Computed values

trigonal AuInSb2(11-20) surface (space group P3m1), 6.4-Å-thick slab | GGA-PBEsol (remark: doubtful: the gap is so narrow that the bands may be crossed or inverted) | calculated energy gap 0.04 eV
tetragonal Ga10PdSr2(101) surface (space group I4/mmm), 8.6-Å-thick slab | r²SCAN | calculated energy gap 0.00 eV
monoclinic Se3Sn(100) surface (space group P21/m), 5.6-Å-thick slab | r²SCAN | calculated energy gap 0.73 eV
rhombohedral scandium(III) telluride(0001) surface (space group R-3c), 9.9-Å-thick slab | HISS | calculated energy gap 1.55 eV
orthorhombic CoMo3Ni2Si3(100) surface (space group Imm2), 7.4-Å-thick slab | HSE12 | calculated energy gap 0.00 eV
V2SiN2S2 (space group P-6m2), (11-20) surface, 6.0 Å film | LDA (remark: doubtful: the gap is so narrow that the bands may be crossed or inverted) | calculated energy gap 0.07 eV
trigonal Cu3In2(0001) surface (space group P-3m1), 10.8-Å-thick slab | r²SCAN | calculated energy gap 0.00 eV
triclinic Ba2Ca3Sr2(100) surface (space group P-1), 7.7-Å-thick slab | r²SCAN | calculated energy gap 0.00 eV
tetragonal CdGeSe4Tl2(001) surface (space group I-42m), 16.7-Å-thick slab | HSE | calculated energy gap 0.25 eV [lab value: bulk CdGeSe4Tl2 (I-42m): band gap 1.52 eV (polycrystal, 300 K, optical absorption)]
rhombohedral BaGa2Ni(11-20) surface (space group R-3m), 8.3-Å-thick slab | HSE | calculated energy gap 0.00 eV
CaNbRh2, (110) film, about 9 Å thick (on the ordered crystal's own axes) | HISS | calculated energy gap 0.00 eV
CdInPSe, (11-20) slab, around 8 Å in thickness, indices relative to the ordered structure's axes, outermost P exchanged for As | GGA-PBEsol | calculated energy gap 1.28 eV
monoclinic Cu2MgSTe3Ti (space group Cm) | HSE | calculated energy gap 1.22 eV
orthorhombic Al2CoNb (space group Fmmm) | PBEsol+DMFT | calculated energy gap 0.00 eV
Ti4PtZn (space group P4/mmm) | HSE | calculated energy gap 0.00 eV
β-BiCsS2 (space group P21/c) | PBEsol+D3(BJ) | calculated energy gap 1.47 eV [lab value: band gap 1.43 eV (β, CsSbS2 type)]